Computed values

When NbTiSiGe (Pmmm, no. 47) (at 2.5 gigapascals) is calculated with optB88-vdW, the N(E) within ~0.2 eV of EF is 0.597 states/eV per atom and the mean Fermi speed is 4.731 10⁵ m/s. When InAlPBi (R3m, no. 160) (using the InAlPSb cell parameters) is calculated with MACE-MPA-0 (machine-learned potential), the lowest q = 0 optical phonon frequency ν_opt (minus sign if imaginary) is 42.69 cm-1. We ran PBEsol on Hf4CN3 (R-3m, no. 166) and found that its N(E) within ~0.2 eV of EF is 0.267 states/eV per atom and its ΔE relative to C2/m (form 1) is 13.50 meV per atom. We ran PBEsol on GeO2 (Fddd, no. 70) (remark: doubtful) and found that its theoretical direct band gap is 3.051 eV. Measurements on GeO2 (rutile, P42/mnm) find an optical gap of 5.35 eV (direct-allowed transition). We ran r²SCAN on RuNbO4 (I-4m2, no. 119) (remark: doubtful) and found that its spin polarisation of the electronic states near the Fermi level is -71.61 % and its largest local spin magnetic moment μ_spin is 0.802 μ_B. We ran PBE on Ti4CN3 (Cmmm, no. 65) and found that its a is 6.039 Å, its cell length b is 8.547 Å, its cell parameter along the c axis is 3.017 Å, its density ρ is 5.236 g/cm³, its average distance from each atom to its closest neighbor is 2.125 Å and its minimum first-shell distance around C is 2.114 Å. When YNbO4 (Cmmm, no. 65) is calculated with r²SCAN, the cell volume per atom is 13.3 Å³/atom. When YNbO4 (C2/c) is measured, the volume is 12.36 Å³/atom (diffraction). We ran LDA on ScTaO4 (P-4m2) (on the lattice of YTaO4) and found that its theoretical VBM–CBM gap is 2.48 eV. When Pb2SSe (P4/mmm, no. 123) is calculated with HSE06@PBE, the theoretical VBM–CBM gap is 0.63 eV. In experiments on PbS0.5Se0.5 (alloy, Fm-3m), the band gap is 0.33 eV (300 K). We ran PBEsol on HfTiGe2Si2 (F222, no. 22) and found that its cell volume per atom is 15.6 Å³/atom. We ran r²SCAN on MoOSe (P4/nmm, no. 129) and found that its cell volume per atom is 15.6 Å³/atom. We ran PBEsol on PdCrO2 (C2/m, no. 12) (-1% equibiaxial strain in (001)) and found that its distance from O to its farthest first-shell neighbor is 2.000 Å and its relative change in the (001) interplanar spacing is 0.571 %.